crystal & space group & case & lab value & theory & remark & highest phonon wavenumber at q = 0 (without LO–TO splitting) [1/cm] \\
\hline
Ta₆CN₂ & P312 & - & - & HSE06 & without LO-TO splitting & 705 \\
bismuth monotelluride & Fm-3m & constrained to the InTe lattice & BiTe (P-3m1): highest zone-centre phonon 128 cm⁻¹ (film, Raman at room temperature) & PET-OMAD-S (machine-learned potential) & without LO-TO splitting & 145 \\